DFT results

Within rMS-RPBEl, rhombohedral Cd2Ir3Zr2 [R-3m] (+2.4% strain along the [1-100] axis, no transverse cell relaxation) is found to have a D(E) averaged from about 0.2 eV below to about 0.2 eV above E_F of 0.512 states/eV per atom.
Within PET-OMAD-S (machine-learned potential), ScHf4Ti [Amm2] is found to have an enthalpy of formation of 0.02 eV per atom.
orthorhombic Au2MgSiSe4 [Pmn21] was studied in hybrid DFT (HSE06), where its Debye temperature (elastic) equals 122.3 K.
Zn4S3Te [Cm] was studied in PET-MAD-S 1.6 (machine-learned potential), where its enthalpy of formation equals -0.85 eV per atom.
Within r2SCAN+D3(BJ), tetragonal Zn2OS [I-42d] is found to have a CBM effective mass of 0.19 m_0.
Within hybrid DFT (HSE06), monoclinic CaSr2Ba3Si2Cl4 [C2] is found to have a calculated electronic band gap of 0.66 eV.
rhombohedral BiRbSeTe [R3m] (using the RbBiSTe cell parameters) was studied in DFT-PBEsol, where its static ε_r equals 25.9.
cubic PdPtTiY [F-43m] was studied in hybrid DFT (HSE06), where its volume equals 18.5 Å3/atom.
trigonal ordered AlP0.5Sb0.5 [P3m1] ([11-20] axis strained uniaxially by +3%) was studied in DFT-PBEsol, where its strain energy per atom equals 6.050 meV/atom and its longitudinal stress in uniaxial tension (+) or compression (−) equals 2.577 GPa.
Within DFT-PBEsol, Ni3Ga2Ge [P-3m1] is found to have a second-order elastic constant C33 of 251.7 GPa, a second-order elastic constant C44 of 33.52 GPa, a direction-averaged ω_p of 6.073 eV, a ħω_p,ab of 6.299 eV, a product of resistivity and electron mean free path, averaged over directions of 9.418 10⁻¹⁶ Ω m² and an in-plane ρ_0 × λ (⊥ c) of 8.831 10⁻¹⁶ Ω m².
Within OFR2, CoMn3Ni4 [P4/mmm] (+0.8% uniaxial strain along [110]) (remark: not the ground state) is found to have a D(E) averaged from about 0.2 eV below to about 0.2 eV above E_F of 1.095 states/eV per atom, a spin polarization near E_F of 22.23 % and a largest local magnetic moment (spin contribution) of 1.946 μB.
orthorhombic HgMnS2 [Pmc21] was studied in PET-OMat-S (machine-learned potential) (remark: not the ground state), where its B_0 equals 54 GPa.
Measurements on In3As2P (alloy, F-43m) find a band gap of 0.7 eV (0 K, transmission edge and photoluminescence). In3As2P [I-4m2] was studied in PBEsol0, where its calculated direct band gap equals 0.992 eV.
tetragonal PbAgTeF [P4/nmm] (6 GPa) was studied in HSE12s, where its calculated electronic band gap equals 1.30 eV.
Within hybrid DFT (HSE06), trigonal Ti3S2Se3Te [P3m1] is found to have a calculated electronic band gap of 0.00 eV.
tetragonal Ni2ZrZn [P4/mmm] (using the MgZrNi2 cell parameters) was studied in TPSS, where its D(E) averaged from about 0.2 eV below to about 0.2 eV above E_F equals 0.779 states/eV per atom and its Fermi-surface average of v_F equals 3.367 10⁵ m/s.